At the LDA (VWN) level, GaCdY in P63mc (4 GPa) shows a D(E) averaged from about 0.2 eV below to about 0.2 eV above EF of 0.165 states/eV per atom.
At the LDA level, PtSnS2Te2 in P2/m (ε_[100] = -1.2%, uniaxial) (remark: doubtful: it relaxed to a cell whose proportions differ from the given one's by over 8%) shows a D(E) averaged from about 0.2 eV below to about 0.2 eV above EF of 0.308 states/eV per atom, a strain energy Es of 0.279 meV per atom and an axial stress under uniaxial loading (tensile positive) of -0.247 GPa.
According to LDA, AlGa2AsSb2 in I-4m2 has a D(E) averaged from about 0.2 eV below to about 0.2 eV above EF of 0.371 states/eV per atom.
At the revTPSS level, monoclinic tungsten diphosphide (ε_[100] = -3%, uniaxial) shows a D(E) averaged from about 0.2 eV below to about 0.2 eV above EF of 0.278 states/eV per atom.
According to optB86b-vdW, PbMn in P213 has a D(E) averaged from about 0.2 eV below to about 0.2 eV above EF of 1.003 states/eV per atom, a spin polarization P close to the Fermi level of -48.49 % and a maximum local spin moment of 3.656 μB.
According to r2SCAN, delta-hafnium mononitride (+2% biaxial (111) strain at constant perpendicular cell length) has a D(E) averaged from about 0.2 eV below to about 0.2 eV above EF of 0.306 states/eV per atom, a mean Fermi speed of 10.72 10⁵ m/s, an intraband plasma frequency ωp (isotropic average) of 8.992 eV, an intraband plasma frequency ωp (E ∥ ab) of 9.014 eV, an intraband plasma frequency ωp (E ∥ c) of 8.948 eV and a ρ × λ (directional average) of 6.888 10⁻¹⁶ Ω m². As measured, HfN (Fm-3m) has a plasma energy of 8.09 eV (film, 295 K, Drude-Lorentz fit to published optical spectra) and a plasma energy of 8.01 eV (film, 295 K, Drude-Lorentz fit to published optical spectra).
According to r2SCAN, MoWSiGe3 in Cm (ε_[100] = -1%, uniaxial) has a D(E) averaged from about 0.2 eV below to about 0.2 eV above EF of 0.122 states/eV per atom, a strain energy Es of 1.859 meV per atom and an axial stress under uniaxial loading (tensile positive) of -4.146 GPa.
At the HSEsol level, YLaIn4 in F-43m shows a D(E) averaged from about 0.2 eV below to about 0.2 eV above EF of 0.391 states/eV per atom.